[DFT-LDA] Ca6Te2Se3 (C2/m) (remark: without LO-TO splitting): ω_max(Γ) = 248 cm-1
[DFT (PBEsol)] BaAg5 (F-43m): softest optical mode frequency at q = 0 (negative if unstable) = 46.68 cm-1
[r2SCAN+D3(BJ)] HgNO2 (mercurous nitrite) (P21/c) (remark: without LO-TO splitting): ω_max(Γ) = 1417 cm-1
[r2SCAN+rVV10] YNiHgGe2 (I-4m2): calculated energy gap = 0.00 eV
[GFN1-xTB (tight binding)] NaCl-type indium arsenide: mean atomic volume = 19.5 Å³ per atom; vs experiment: InAs (F-43m): volume = 27.79 Å³/atom (diffraction)
[DFT (PBEsol)] Mg3SnS4 (P4/mmm), +5.4% shear strain between [100] and [001] (remark: without LO-TO splitting): ω_max(Γ) = 304 cm-1
[r2SCAN meta-GGA] GaAlIn2As2Sb2 (Pm), biaxial ε∥ = -3%, (001) plane (remark: without LO-TO splitting): ω_max(Γ) = 342 cm-1
[evGW@r2SCAN] SnSi5 (I-4m2), ε_[001] = +3%, uniaxial: calculated energy gap = 0.80 eV
[r2SCAN meta-GGA] NiMgO2 (Pmmm), ε_[001] = -1.5%, uniaxial: calculated energy gap = 2.45 eV
[MACE-MPA-0 (machine-learned potential)] CrC (chromium monocarbide) (Fm-3m): mean atomic volume = 8.1 Å³ per atom
[r2SCAN+D4] AuCs5S2Se (P4/mmm): orientationally averaged effective hole mass (harmonic average) = 1.375 m₀, highest Γ-point phonon frequency of the simulation cell = 368.3 cm-1
[HSE12] SnHgAgCuSe4 (I-4): mean atomic volume = 26.4 Å³ per atom
[PET-OMat-S (machine-learned potential)] ZnAg2GeS2Te2 (Fmm2): mean atomic volume = 26.5 Å³ per atom
[HSE06 hybrid DFT] Au2Nb3Hf3 (R32): formation enthalpy = -0.23 eV/atom
[MS2] Tl2MgSe4 (P-42m), fixed MgIn2Se4 cell: calculated minimum vertical band gap = 0.667 eV
[HISS+SOC] Al2S2Se (Cc): bulk modulus B0 = 32 GPa
[DFT (PBEsol)] Cu2BaO2 (I41/amd), shear strain of +1.5% between the [100] and [001] directions: softest optical mode frequency at q = 0 (negative if unstable) = 46.05 cm-1
[DFT (PBEsol)] IrNbTaTi (F-43m): C44 = 86.35 GPa, ħω_p (directional average) = 5.103 eV, orientation-averaged ρλ product = 9.570 10⁻¹⁶ Ω m², Poisson's ratio (Voigt–Reuss–Hill average) = 0.315, isotropic aggregate VP = 5.140 km s⁻¹, isotropic aggregate VS = 2.671 km s⁻¹
[B3PW91] Al5PSb4 (I-4): calculated energy gap = 2.22 eV
[HSE06 hybrid DFT] Tl7InS4 (P3m1): calculated energy gap = 0.74 eV
[DFT-LDA] Al2BP2As (P3m1), biaxial ε∥ = +1%, (0001) plane: mean atomic volume = 18.2 Å³ per atom
[DFT (PBEsol)] SrZnSi2N4 (I-4): orientationally averaged effective hole mass (harmonic average) = 1.705 m₀, GH = 65.81 GPa, modulus of elasticity (Hill average) = 172.1 GPa, C11 = 290.6 GPa, C12 = 94.18 GPa
[DFT (PBEsol)] Cu2GaYTe4 (P2/m): GH = 15.05 GPa, modulus of elasticity (Hill average) = 40.40 GPa, Poisson's ratio (Voigt–Reuss–Hill average) = 0.342, isotropic aggregate VP = 3.153 km s⁻¹, isotropic aggregate VS = 1.544 km s⁻¹, θD from elastic constants = 173.9 K
[Vashishta (force field)] InP (indium phosphide), biaxial ε∥ = +1%, (110) plane: mean atomic volume = 25.6 Å³ per atom; vs experiment: unstrained InP (F-43m): volume = 25.03 Å³/atom (diffraction)